- Zn₂CdMgO₄ (Pm): SevenNet-l3i5 (machine-learned potential) shear modulus (Hill average) 33.88 GPa, Young's modulus (Hill average) 92.61 GPa
- Au (Fm-3m): PET-MAD-S 1.6 (machine-learned potential) shear modulus (Hill average) 22.07 GPa, Young's modulus (Hill average) 62.33 GPa, elastic constant C11 140.4 GPa, elastic constant C12 106.7 GPa, elastic constant C44 26.44 GPa, Poisson's ratio (Hill average) 0.412 [lab value: shear modulus 27.6 GPa (fcc, 293 K), Young's modulus 74.5 GPa (fcc), C11 192.3 GPa (fcc, 298 K), C12 163.1 GPa (fcc, 300 K), C44 42.4 GPa (fcc, single crystal, 300 K), Poisson's ratio 0.42 (hard drawn)]
- Ga₂InAlS₆ (R3): PET-OMat-S (machine-learned potential) shear modulus (Hill average) 25.35 GPa, Young's modulus (Hill average) 68.75 GPa, highest zone-centre vibration of the computed cell 354.5 cm⁻¹, energy of mixing from InGaS3 and AlGaS3 in the R3c structure 2.320 meV/atom, Poisson's ratio (Hill average) 0.356, longitudinal speed of sound in a polycrystal 5.296 km/s
- PtNi₅Si₃ (Amm2): MACE-MPA-0 (machine-learned potential) (remark: doubtful: it relaxed to a cell whose proportions differ from the given one's by over 8%) shear modulus (Hill average) 48.99 GPa, Young's modulus (Hill average) 135.0 GPa, highest zone-centre vibration of the computed cell 393.9 cm⁻¹, energy of mixing from Pt2Si and Ni2Si in the P-62m structure 29.40 meV/atom, Poisson's ratio (Hill average) 0.377, longitudinal speed of sound in a polycrystal 5.308 km/s
- InBi₂SbTe₆ (Pm): MACE-MPA-0+D3(BJ) (machine-learned potential) shear modulus (Hill average) 15.10 GPa, Young's modulus (Hill average) 39.55 GPa, Poisson's ratio (Hill average) 0.310
- HgCd₃SeTe₃ (R3m): Stillinger-Weber (force field) shear modulus (Hill average) 20.20 GPa, Young's modulus (Hill average) 52.72 GPa, elastic constant C11 74.24 GPa, elastic constant C12 31.51 GPa, elastic constant C13 29.10 GPa, elastic constant C33 77.12 GPa
- CdHg3Se4 (P-43m): WC shear modulus (Hill average) 11.61 GPa, Young's modulus (Hill average) 32.53 GPa, energy of mixing from HgSe and CdSe in the F-43m structure 3.983 meV/atom, transverse speed of sound in a polycrystal 1.258 km/s, elastic Debye temperature 137.8 K
- Sn₂TiSi₃O₁₂ (P2): rigid-ion Morse (force field) shear modulus (Hill average) 14.34 GPa, Young's modulus (Hill average) 31.38 GPa, highest zone-centre vibration of the computed cell 1011 cm⁻¹, energy of mixing from TiSiO4 and SnSiO4 in the P2 structure 1.288 meV/atom, Poisson's ratio (Hill average) 0.094, longitudinal speed of sound in a polycrystal 3.171 km/s
- BiSbI₆ (P312): MACE-MPA-0+D3(BJ) (machine-learned potential) shear modulus (Hill average) 5.35 GPa, Young's modulus (Hill average) 13.03 GPa, elastic constant C11 19.94 GPa, elastic constant C12 4.58 GPa, elastic constant C13 2.08 GPa, elastic constant C33 13.42 GPa
- InGaAlAs3 (P3m1): MACE-MPA-0+D3(BJ) (machine-learned potential) shear modulus (Hill average) 27.68 GPa, Young's modulus (Hill average) 73.33 GPa, elastic constant C11 116.7 GPa, elastic constant C12 50.08 GPa, elastic constant C13 40.73 GPa, elastic constant C33 130.9 GPa
- BaSeS (Cc): GGA-PBE shear modulus (Hill average) 12.28 GPa, Young's modulus (Hill average) 32.73 GPa
- Bi₂MnSe₂Te₂ (R-3m): MACE-MPA-0+D3(BJ) (machine-learned potential) shear modulus (Hill average) 18.16 GPa, Young's modulus (Hill average) 47.29 GPa, elastic constant C11 63.34 GPa, elastic constant C12 22.20 GPa, elastic constant C13 31.46 GPa, elastic constant C33 62.40 GPa
- BiSbSeTe2 (P2/m): PET-OMat-S+D3(BJ) (machine-learned potential) shear modulus (Hill average) 16.38 GPa, Young's modulus (Hill average) 42.30 GPa, Poisson's ratio (Hill average) 0.291
- AlIn3Sb3As (R3m): GGA-PBEsol shear modulus (Hill average) 22.22 GPa, Young's modulus (Hill average) 57.53 GPa, highest zone-centre vibration of the computed cell 303.6 cm⁻¹, energy of mixing from AlIn3As4 and AlIn3Sb4 in the P-43m structure 16.31 meV/atom, Poisson's ratio (Hill average) 0.295, Vickers hardness (empirical estimate) 3.355 GPa
- ZrTi₂CN₂ (I4mm): PET-OMat-S (machine-learned potential) shear modulus (Hill average) 159.1 GPa, Young's modulus (Hill average) 392.5 GPa, elastic constant C11 464.5 GPa, elastic constant C12 168.0 GPa, elastic constant C13 127.9 GPa, elastic constant C33 436.5 GPa
- Sn₂Pb₂Au (Aea2): PET-MAD-S 1.6 (machine-learned potential) shear modulus (Hill average) 8.71 GPa, Young's modulus (Hill average) 24.55 GPa
- MoSeTe (R3m): MACE-MPA-0+D3(BJ) (machine-learned potential) shear modulus (Hill average) 26.90 GPa, Young's modulus (Hill average) 69.04 GPa, elastic constant C11 133.2 GPa, elastic constant C12 33.63 GPa, elastic constant C13 27.89 GPa, elastic constant C33 63.67 GPa
- Co₂PBr (P-6m2): GGA-PBE shear modulus (Hill average) 16.54 GPa, Young's modulus (Hill average) 47.24 GPa, elastic constant C11 181.1 GPa, elastic constant C12 87.92 GPa, elastic constant C13 66.41 GPa, elastic constant C33 183.2 GPa
- HfCoNiSi2 (C2/m): MACE-MPA-0 (machine-learned potential) shear modulus (Hill average) 85.74 GPa, Young's modulus (Hill average) 220.4 GPa, Poisson's ratio (Hill average) 0.285, longitudinal speed of sound in a polycrystal 5.754 km/s, transverse speed of sound in a polycrystal 3.152 km/s, elastic Debye temperature 438.8 K
- Ga₂InScO₆ (R3): GGA-PBEsol shear modulus (Hill average) 80.08 GPa, Young's modulus (Hill average) 211.7 GPa, elastic constant C11 334.7 GPa, elastic constant C12 167.3 GPa
- chalcopyrite GaAgTe₂: PET-OMat-S (machine-learned potential) shear modulus (Hill average) 15.80 GPa, Young's modulus (Hill average) 41.86 GPa, elastic constant C11 54.67 GPa, elastic constant C12 34.24 GPa, elastic constant C13 33.16 GPa, elastic constant C33 49.48 GPa
- CoFeBeSi (F-43m): SevenNet-0 (machine-learned potential) shear modulus (Hill average) 60.23 GPa, Young's modulus (Hill average) 164.8 GPa, elastic constant C11 262.3 GPa, elastic constant C12 180.4 GPa, elastic constant C44 78.01 GPa, Poisson's ratio (Hill average) 0.368
- Ni₂PtCo₃Fe₂ (Pmmm): MACE-MPA-0 (machine-learned potential) shear modulus (Hill average) 92.16 GPa, Young's modulus (Hill average) 239.2 GPa, Poisson's ratio (Hill average) 0.297
- LiScNCl (R3m): GGA-PBEsol shear modulus (Hill average) 40.00 GPa, Young's modulus (Hill average) 101.3 GPa, elastic constant C11 191.9 GPa, elastic constant C12 60.91 GPa, elastic constant C13 23.45 GPa, elastic constant C33 97.96 GPa
- MgMoO4 (Cmcm): SevenNet-l3i5 (machine-learned potential) shear modulus (Hill average) 34.42 GPa, Young's modulus (Hill average) 85.50 GPa, highest zone-centre vibration of the computed cell 920.0 cm⁻¹
- ordered Sr₀.₆Ca₀.₄O (C2/m): rigid-ion Morse (force field) shear modulus (Hill average) 49.10 GPa, Young's modulus (Hill average) 124.5 GPa, Poisson's ratio (Hill average) 0.268, longitudinal speed of sound in a polycrystal 5.856 km/s, transverse speed of sound in a polycrystal 3.298 km/s, elastic Debye temperature 437.6 K
- ordered AlP₀.₆Sb₀.₄ (Cm): PET-MAD-S 1.6 (machine-learned potential) shear modulus (Hill average) 37.84 GPa, Young's modulus (Hill average) 95.26 GPa, highest zone-centre vibration of the computed cell 414.8 cm⁻¹, Poisson's ratio (Hill average) 0.259, Vickers hardness (empirical estimate) 5.714 GPa, longitudinal speed of sound in a polycrystal 5.940 km/s
- SnZrS₄ (P2/m): MACE-MPA-0+D3(BJ) (machine-learned potential) shear modulus (Hill average) 24.42 GPa, Young's modulus (Hill average) 62.47 GPa, Poisson's ratio (Hill average) 0.279
- BaSrZnAs2 (P3m1): PET-OMat-S (machine-learned potential) shear modulus (Hill average) 17.62 GPa, Young's modulus (Hill average) 45.29 GPa, elastic constant C11 63.33 GPa, elastic constant C12 34.85 GPa, elastic constant C13 21.65 GPa, elastic constant C33 43.82 GPa
- zinc-blende Si₀.₅Ge₀.₅ (F-43m): GGA-PBEsol shear modulus (Hill average) 56.29 GPa, Young's modulus (Hill average) 137.3 GPa, Poisson's ratio (Hill average) 0.220, longitudinal speed of sound in a polycrystal 6.339 km/s, transverse speed of sound in a polycrystal 3.801 km/s, elastic Debye temperature 450.5 K
- Pd₄SeO₃ (I-42m): MACE-MPA-0 (machine-learned potential) shear modulus (Hill average) 26.13 GPa, Young's modulus (Hill average) 72.87 GPa, highest zone-centre vibration of the computed cell 452.7 cm⁻¹, energy of mixing from PdO and PdSe in the P42/mmc structure 108.8 meV/atom, Poisson's ratio (Hill average) 0.394, longitudinal speed of sound in a polycrystal 4.412 km/s
- ferroelectric TaLiO₃: PET-MAD-S 1.6 (machine-learned potential) shear modulus (Hill average) 89.01 GPa, Young's modulus (Hill average) 216.4 GPa, elastic constant C11 231.3 GPa, elastic constant C12 49.09 GPa, elastic constant C13 80.65 GPa, elastic constant C33 267.2 GPa [lab value: shear modulus 92.02 GPa (trigonal, 298 K, Hill average of single-crystal elastic constants), Young's modulus 200 GPa (approximate value), C11 233 GPa (single crystal, 298 K, constant field), C12 47 GPa (single crystal, 298 K), C13 83.58 GPa (296 K, ultrasonic velocities), C33 275 GPa (single crystal, 298 K)]